First-principles data

HSEsol run on CrTiP (P-62m, No. 189), ε_biax = +2.4% in the (0001) plane finished: mean atomic volume = 12.5 Å^3/atom [experiment: unstrained CrTiP (P-62m): volume = 12.96 Å³/atom (diffraction)]